DFT results

compound, space group, lab value, functional, result
Li4C2S5O, No. 1, -, GGA-PBEsol, density 1.758 g/cm³; mean distance to the nearest neighbour 1.787 Å; lattice constant a 5.544 Å; lattice constant b 5.856 Å; lattice constant c 7.780 Å; mean distance from O to its nearest neighbour 1.262 Å
AlIn3N4, No. 221, -, GGA-PBEsol, density 7.618 g/cm³; mean distance to the nearest neighbour 2.267 Å; lattice constant a 4.533 Å; mean distance from Al to its 6 nearest neighbours 2.267 Å; mean distance from In to its 6 nearest neighbours 2.267 Å
Ge2Hf3SiN8, No. 6, -, GGA-PBEsol, density 6.979 g/cm³; mean distance to the nearest neighbour 1.869 Å; lattice constant a 8.194 Å; lattice constant b 3.220 Å; lattice constant c 8.209 Å; β of the conventional cell 115.6 °
SiGeO4, No. 186, -, GGA-PBE, density 2.325 g/cm³; mean distance to the nearest neighbour 1.645 Å; lattice constant a 5.501 Å; lattice constant c 8.979 Å; mean distance from Si to its 4 nearest neighbours 1.625 Å; mean distance from Ge to its 4 nearest neighbours 1.743 Å
GaIn3Sb3As, No. 39, -, GGA-PBEsol, density 5.649 g/cm³; mean distance to the nearest neighbour 2.636 Å; lattice constant a 8.924 Å; lattice constant b 8.929 Å; lattice constant c 12.61 Å; mean distance from As to its 4 nearest neighbours 2.616 Å
KNa2Nb3S9, No. 156, -, GGA-PBE, density 3.037 g/cm³; mean distance to the nearest neighbour 2.467 Å; lattice constant a 6.879 Å; lattice constant c 8.706 Å; mean distance from K to its 12 nearest neighbours 3.485 Å; mean distance from Na to its 12 nearest neighbours 3.490 Å
Cd8Se3STe4, No. 156, -, GGA-PBEsol, density 5.663 g/cm³; mean distance to the nearest neighbour 2.650 Å; lattice constant a 8.856 Å; lattice constant c 7.247 Å; mean distance from S to its 4 nearest neighbours 2.577 Å; mean distance from Se to its 4 nearest neighbours 2.674 Å
Al2InB3SbAs5, No. 8, -, r2SCAN meta-GGA, density 4.870 g/cm³; mean distance to the nearest neighbour 2.210 Å; lattice constant a 6.566 Å; lattice constant b 11.39 Å; lattice constant c 6.726 Å; β of the conventional cell 108.9 °
LaZnPt4, No. 65, -, GGA-PBEsol, density 15.23 g/cm³; mean distance to the nearest neighbour 2.688 Å; lattice constant a 5.469 Å; lattice constant b 8.914 Å; lattice constant c 4.405 Å; mean distance from Zn to its 6 nearest neighbours 2.627 Å
β-NaFeO2-type magnesium silicon nitride, -, "density 3140 kg/m³ (ceramic, 300 K), a = 5.272, b = 6.473, c = 4.986 Å (300 K, time-of-flight neutron powder diffraction, on the paper's own axes)", GGA-PBEsol, density 3.132 g/cm³; mean distance to the nearest neighbour 1.827 Å; lattice constant a 5.277 Å; lattice constant b 6.470 Å; lattice constant c 4.994 Å; mean distance from Mg to its 4 nearest neighbours 2.092 Å
TeSe, No. 3, -, PBE+D3(BJ), density 6.112 g/cm³; mean distance to the nearest neighbour 2.618 Å; mean distance from Te to its 2 nearest neighbours 2.752 Å; mean distance from Se to its 2 nearest neighbours 2.625 Å
Re2MoO9, No. 164, -, GGA-PBEsol, density 6.308 g/cm³; mean distance to the nearest neighbour 1.878 Å; lattice constant a 5.335 Å; lattice constant c 6.540 Å; mean distance from Re to its 6 nearest neighbours 1.881 Å
Li2Mg, No. 139, -, GGA-PBE, density 1.056 g/cm³; mean distance to the nearest neighbour 2.929 Å; lattice constant a 3.432 Å; lattice constant c 10.20 Å; mean distance from Mg to its 12 nearest neighbours 3.127 Å; mean distance from Li to its 12 nearest neighbours 3.100 Å
BaPbSr2Sn4O12, No. 139, -, r2SCAN meta-GGA, density 7.213 g/cm³; mean distance to the nearest neighbour 2.204 Å; lattice constant a 5.781 Å; lattice constant c 16.35 Å; mean distance from Ba to its 12 nearest neighbours 2.916 Å; mean distance from Pb to its 12 nearest neighbours 2.906 Å
Ag6Pb6Au2BiSb, Amm2, -, GGA-PBEsol, density 11.41 g/cm³; mean distance to the nearest neighbour 2.923 Å; lattice constant a 8.889 Å; lattice constant b 9.230 Å; lattice constant c 9.276 Å; mean distance from Sb to its 6 nearest neighbours 3.206 Å
La2Br5Cl, No. 6, -, GGA-PBEsol, density 5.016 g/cm³; mean distance to the nearest neighbour 3.022 Å; lattice constant a 7.768 Å; lattice constant b 4.423 Å; lattice constant c 7.827 Å; β of the conventional cell 118.7 °